First-principles data

formula & space group & system & theory & remark & ω_max(Γ) [cm-1] & lab value \\
\hline
GeSiP2 & P3m1 & - & PBE+D3(BJ) & without LO-TO splitting & 523 & - \\
HfTaN2 & No. 187 & - & DFT-PBEsol & without LO-TO splitting & 663 & - \\
MgSiN2 (magnesium silicon nitride) & No. 156 & - & PET-OMat-S (machine-learned potential) & without LO-TO splitting & 1014 & MgSiN2 (wurtzite-derived orthorhombic, Pna21): highest zone-centre phonon = 1026 cm⁻¹ (powder, Raman) \\
wurtzite CdTe & P63mc & - & Stillinger-Weber (force field) & without LO-TO splitting & 204 & CdTe (F-43m): highest zone-centre phonon = 141 cm⁻¹ (Raman scattering) \\
LuScO2Br2 & No. 99 & - & SevenNet-l3i5+D3(BJ) (machine-learned potential) & without LO-TO splitting & 569 & - \\
Cr6CdGe & Pm-3 & - & MACE-MPA-0 (machine-learned potential) & without LO-TO splitting & 242 & - \\
ordered HgS0.6Se0.4 & No. 160 & - & Stillinger-Weber (force field) & without LO-TO splitting & 343 & - \\
ordered Hf0.5Zr0.5NbO4 & No. 115 & - & SevenNet-l3i5 (machine-learned potential) & without LO-TO splitting & 595 & - \\
Si (silicon) & No. 12 & under biaxial strain of +1.6% in the (001) plane & modified Tersoff (force field) & without LO-TO splitting & 608 & unstrained Si (Fd-3m): highest zone-centre phonon = 520 cm⁻¹ (Raman scattering) \\
Ti2GaSi & P63/mmc & - & DFT-PBEsol & without LO-TO splitting & 434 & - \\
Ga7N2P5 & No. 160 & - & GFN1-xTB (tight binding) & without LO-TO splitting & 450 & - \\
zinc-blende cadmium sulfide & - & - & DFT-PBE & without LO-TO splitting & 218 & CdS (F-43m): highest zone-centre phonon = 246 cm⁻¹ (film, 4.1 nm, 100 K, in situ resonant Raman) \\
BaSrNb2O6 & P4/mmm & - & MACE-MPA-0 (machine-learned potential) & without LO-TO splitting & 557 & - \\
Ag2CoSn & No. 216 & - & MACE-MPA-0 (machine-learned potential) & without LO-TO splitting & 160 & - \\
ordered InGa0.5Al0.5Se3 & No. 187 & - & DFT (LDA) & without LO-TO splitting & 359 & - \\
Zr2Ge2TeO & No. 99 & - & DFT-PBE & without LO-TO splitting & 320 & - \\
ordered In0.5Ga0.5Sb & No. 156 & - & PET-MAD-S 1.6+D3(BJ) (machine-learned potential) & without LO-TO splitting & 209 & - \\
NaTiS2 (sodium titanium disulfide) & No. 166 & - & PET-OMat-S (machine-learned potential) & without LO-TO splitting & 356 & - \\
cubic perovskite CaMoO3 & Pm-3m & at 6 GPa & DFT-PBEsol & without LO-TO splitting & 756 & - \\
LaPtSb & No. 216 & - & PET-OMat-S (machine-learned potential) & without LO-TO splitting & 147 & - \\
L12 Pt3Zn & No. 221 & - & CHGNet 0.3.0 (machine-learned potential) & without LO-TO splitting & 142 & - \\
β-MgCl2 & P-3m1 & - & PBEsol+D3(BJ) & without LO-TO splitting & 372 & - \\
Nb2WMoSe8 & Pmm2 & - & GFN1-xTB (tight binding) & without LO-TO splitting & 287 & - \\
MoS2 (molybdenum disulfide) & - & freestanding sheet, in-plane strain: +4.5%, biaxial & DFT (LDA) & without LO-TO splitting & 455 & - \\